According to WC, rock-salt LaTe (Fm-3m) (-0.75% biaxial strain in the (110) plane) has an average volume per atom of 32.8 Å³/atom. When unstrained LaTe (Fm-3m) is measured, the volume is 33.32 Å³/atom (diffraction).